First-principles data

Formula & Space group & System & observed & Theory & Remark & Highest optical phonon frequency at Γ [cm⁻¹] \\
\hline
SnSi$_{4}$O$_{9}$ & C2, No. 5 & - & - & DFT-PBEsol & without LO-TO splitting & 1067 \\
In4Sb3P & Cm & - & - & PET-MAD-S 1.6 (machine-learned potential) & without LO-TO splitting & 281 \\
PbCdNa$_{2}$S$_{2}$Se$_{2}$ & Fmm2, No. 42 & - & - & PET-OMAD-S (machine-learned potential) & without LO-TO splitting & 287 \\
TiTa$_{2}$B$_{6}$ & P6/mmm, No. 191 & - & - & DFT-PBEsol & without LO-TO splitting & 902 \\
PtNb & P4/mmm, No. 123 & - & - & DFT-r2SCAN & without LO-TO splitting & 188 \\
Zn$_{2}$Mg$_{2}$STe$_{3}$ & Pmm2, No. 25 & lattice parameters set to Mg$_{2}$Cd$_{2}$STe$_{3}$ values & - & DFT-HSE06 & without LO-TO splitting & 294 \\
In$_{4}$ZnAs$_{4}$S & R3m, No. 160 & lattice parameters set to ZnIn$_{4}$P$_{4}$S values & - & DFT-r2SCAN & without LO-TO splitting & 337 \\
Ga$_{3}$In$_{3}$Lu$_{2}$N$_{8}$ & P3m1, No. 156 & - & - & PET-MAD-S 1.6 (machine-learned potential) & without LO-TO splitting & 692 \\
TaAu$_{3}$Te$_{4}$ & P$\bar{4}$3m, No. 215 & - & - & DFT (LDA) & without LO-TO splitting & 193 \\
ZrHf$_{2}$SeTe$_{5}$ & P3m1, No. 156 & - & - & rVV10 & without LO-TO splitting & 211 \\
YNaPoTe & R$\bar{3}$m, No. 166 & - & - & PET-MAD-S 1.6+D3(BJ) (machine-learned potential) & without LO-TO splitting & 190 \\
Ga2Al3As3Sb2 & Imm2 & +1.5% biaxial strain in the (001) plane & - & MACE-MPA-0+D3(BJ) (machine-learned potential) & without LO-TO splitting & 338 \\
V2Cr3 & I4/mmm & +1% biaxial strain in the (110) plane & - & MACE-MPA-0 (machine-learned potential) & without LO-TO splitting & 307 \\
AlGa$_{2}$BP$_{4}$ & R3m, No. 160 & (11$\bar{2}$0) in-plane biaxial strain of -0.75% & - & DFT-PBEsol & without LO-TO splitting & 727 \\
YRhPdZn & F-43m & - & - & DFT-PBEsol & without LO-TO splitting & 194 \\
Ga$_{2}$Ir$_{3}$Sr & P6/mmm, No. 191 & - & - & rev-vdW-DF2 & without LO-TO splitting & 269 \\
half-Heusler IrZrAs & - & - & - & PET-OMAD-S (machine-learned potential) & without LO-TO splitting & 214 \\
ZnAu$_{2}$SiS$_{2}$Te$_{2}$ & C2, No. 5 & - & - & B3LYP & without LO-TO splitting & 516 \\
Al$_{2}$Co$_{2}$Si & P$\bar{3}$m1, No. 164 & - & - & HISS & without LO-TO splitting & 403 \\
zircon-type lutetium orthovanadate & I4$_{1}$/amd, No. 141 & uniaxial [001] strain of +2.4% & unstrained LuVO4 (I41/amd): highest zone-centre phonon 899 cm⁻¹ (Raman) & DFT-PBEsol & without LO-TO splitting & 900 \\
La2Ga2AlAs5 & I-4m2 & - & - & PET-OMAD-S (machine-learned potential) & without LO-TO splitting & 332 \\
tetragonal ordered BeZn$_{0.5}$Hg$_{0.5}$Se$_2$ & I-4 & - & - & DFT-r2SCAN & without LO-TO splitting & 503 \\
NiGaAs & P4/nmm & - & - & SevenNet-l3i5 (machine-learned potential) & without LO-TO splitting & 255 \\
BaLiSb & P$\bar{6}$m2, No. 187 & lattice parameters set to LiBaAs values & - & PET-MAD-S 1.6 (machine-learned potential) & without LO-TO splitting & 423 \\
LaSc2F3At6 & Cm & on the lattice of LaY2F3At6 & - & PET-MAD-S 1.6+D3(BJ) (machine-learned potential) & doubtful: a control may not isolate what it is meant to, or may not be quite as described; without LO-TO splitting & 387 \\
Al$_{4}$CuPtIr$_{2}$ & C222, No. 21 & - & - & MACE-MPA-0 (machine-learned potential) & without LO-TO splitting & 424 \\
strontium orthostannate (Sr$_{2}$SnO$_{4}$) & Cmce, No. 64 & at 10 gigapascals & - & DFT-HSE06 & without LO-TO splitting & 860 \\
Ca$_{3}$Sb$_{2}$S$_{4}$Te$_{2}$ & R$\bar{3}$m, No. 166 & under biaxial strain of +1.5% in the (0001) plane, other dimensions fixed & - & MACE-MPA-0+D3(BJ) (machine-learned potential) & without LO-TO splitting & 292 \\
Ni3Co4Ge2 & P-3m1 & - & - & PET-OMat-S (machine-learned potential) & without LO-TO splitting & 276 \\
GaCsC$_{2}$S$_{6}$ & R$\bar{3}$, No. 148 & - & - & DFT-PBEsol & without LO-TO splitting & 901 \\
Sn$_{2}$AsSe & R$\bar{3}$m, No. 166 & lattice parameters set to Sn$_{2}$AsTe values & - & DFT-r2SCAN & without LO-TO splitting & 131 \\
Hg$_{3}$K$_{6}$O & C2/m, No. 12 & - & - & SevenNet-l3i5 (machine-learned potential) & without LO-TO splitting & 261 \\